Calculated properties

When Cu6GaSn intermetallic (space group Pmm2, #25) (under biaxial strain of -1.6% in the (001) plane) is calculated with DFT (PBEsol), the maximum first-shell bond length around tin is 2.707 Å and the ε_zz (z normal to the (001) plane) is 1.882 %.

We ran PET-OMat-S+D3(BJ) (machine-learned potential) on Cs2MnS2 (cesium manganese sulfide) (space group Ibam, #72) (-1% [001] uniaxial strain) and found that its V/N is 32.1 Å³/atom. Measurements on unstrained Cs2MnS2 (Ibam) find a volume of 33.54 Å³/atom (diffraction).